DFT results

We ran HSE06+BSE on rhombohedral I1 La1 Na2 O6 (space group R-3) ((11-20)-plane biaxial strain: +2%, cell clamped out of plane) (remark: doubtful) and found that its EB of the lowest-lying direct exciton is 1.583 eV and its real part of the complex refractive index at 589 nm with excitonic effects is 1.917. When In3Al2P5 (space group I-4m2) (+1% biaxial strain in the (001) plane) is calculated with HSE, the theoretical energy band gap is 2.1 eV. Measurements on In3Al2P5 (alloy, P63mc) find a band gap of 2.23 eV (nanostructure, 300 K, photoluminescence).